LaLuO3 (lanthanum lutetium oxide) (space group P3m1), uniaxial strain ε = +1.5% along [11-20] / HSE06@PBE / calculated bandgap energy: 6.00 eV [lab value: LaLuO3 (Pnma): optical gap 5.6 eV (at an unstated temperature, on a single crystal)]
Hf4ZrSe10, sheet / HISS+SOC / calculated bandgap energy: 1.48 eV
Pb3Sn2SeTe4 (space group Imm2) / hybrid DFT (HSE06) / calculated bandgap energy: 0.60 eV
K2InBiI6 (space group R3) / hybrid DFT (HSE06) / calculated bandgap energy: 1.88 eV
V2Se (space group P4/nmm) / HSE06+D3(BJ) / calculated bandgap energy: 0.00 eV
CdCrRh2 (space group P4/mmm) / DFT (PBEsol) / calculated bandgap energy: 0.00 eV
Cd2Hg2S2SeTe (space group Amm2) / DFT (LDA) / calculated bandgap energy: 0.00 eV
NiAs-type niobium monosulfide / hybrid DFT (HSE06) / calculated bandgap energy: 0.00 eV